First-principles data

DFT-r2SCAN predicts that PbHf2O5 [Pmmn] has a volume of 12.6 Å³/atom.
HSE06+D3 gives tetragonal CuGa3As2Te2 [P-4m2] a volume of 24.1 Å³/atom.
r2SCAN+rVV10 predicts that monoclinic Sc2PtSn [P2_1/m] has a volume of 20.6 Å³/atom.
r2SCAN+U predicts that monoclinic Ca8ZnFe6SnSi16O48 [C2] has a volume of 11.5 Å³/atom.
DFT-r2SCAN predicts that tetragonal SrTe2 [I4/mcm] has a volume of 35.2 Å³/atom.
r2SCANh gives Sr16Rh8Ta7AsO48 [I4/m] a volume of 12.3 Å³/atom.
DFT-PBEsol gives Cr47C48P [P-62m] a volume of 8.1 Å³/atom.
r2SCAN+rVV10 gives orthorhombic SrSnS3 [Pnma] a volume of 22.6 Å³/atom.
DFT-r2SCAN gives orthorhombic Zr3AgN [Cmcm] a volume of 17.7 Å³/atom.
DFT-r2SCAN predicts that orthorhombic Mg3CuGa3 [Imm2] has a volume of 17.8 Å³/atom.
DFT-r2SCAN predicts that LiDyO2 [Pnma] has a volume of 12.4 Å³/atom. When LiDyO2 (P21/c) is measured, the volume is 13.18 Å³/atom (diffraction).
DFT-r2SCAN gives orthorhombic Gd3Co2Ge7 [Cmmm] a volume of 18.4 Å³/atom.